DFT results

formula & space group & system & functional & remark & computed smallest direct gap [eV] & observed \\
\hline
Ca3HfZr2N6 & C2/m & (100) surface, 7.0 Å film & HSEsol & - & 1.702 & - \\
lead(IV) oxide(001) surface & C2/m & 8.4 Å thick film & GGA-PBEsol & - & 0.552 & - \\
zinc diarsenide(001) surface & P43212 & 19.3 Å thick film & HSE & doubtful & 2.177 & bulk ZnAs2 (monoclinic, P21/c): band gap = 1.05 eV (exciton optical spectroscopy) \\
Cu2HfSe2Te(110) surface & C2/m & 11.5 Å thick film & GGA-PBEsol & - & 0.897 & - \\
Cd3O2S & Cc & - & HSE & - & 1.148 & - \\
Cd3SSeTe(10-10) surface & P63mc & 3.8 Å thick film & HSE & - & 2.260 & - \\
RbGaPH(11-20) surface & P3m1 & 5.9 Å thick film & HISS & - & 2.241 & - \\
CaPb2Te3(010) surface & Immm & 6.4 Å thick film & vdW-DF3-opt1 & - & 1.404 & - \\